formula & symmetry & system & functional & remark & result & measured \\
\hline
zinc-blende gallium nitride & - & under an applied pressure of 1.5 GPa & DFT (PBE) & without LO-TO splitting & highest phonon wavenumber at q = 0 (without LO–TO splitting) 520 1/cm & GaN (F-43m) at ambient pressure: highest zone-centre phonon 552 cm⁻¹ \\
cubic InB3As4 & #215 & - & DFT (PBE) & - & calculated Eg 0.00 eV & - \\
Sc2InAlO6 & R3 & - & DFT-LDA & - & me* 0.51 m0 & - \\
trigonal Ta3Nb2VN6 & #143 & (0001) in-plane biaxial strain of +2.4% & DFT (PBE) & - & D(E) averaged from about 0.4 eV below to about 0.4 eV above EF 0.167 states/eV per atom; strain energy 24.73 meV per atom; average in-plane stress (tensile positive) 14.24 GPa & - \\
trigonal W2Mo & #164 & (0001) in-plane biaxial strain of +1.5% & SCAN & - & calculated Eg 0.00 eV & - \\
tetragonal Ti3W2Al11 & #99 & -1.6% [110] uniaxial strain & DFT (PBEsol) & - & volume 15.0 Å^3/atom & - \\
orthorhombic Hf3Nb4 & #42 & - & PET-OMat-S (machine-learned potential) & - & lowest Γ-point phonon frequency excluding acoustic modes (imaginary reported as negative) -49.91 1/cm & - \\
trigonal ordered Cd0.5Zn0.5O & #156 & - & PET-OMAD-S (machine-learned potential) & - & lowest Γ-point phonon frequency excluding acoustic modes (imaginary reported as negative) 65.00 1/cm & - \\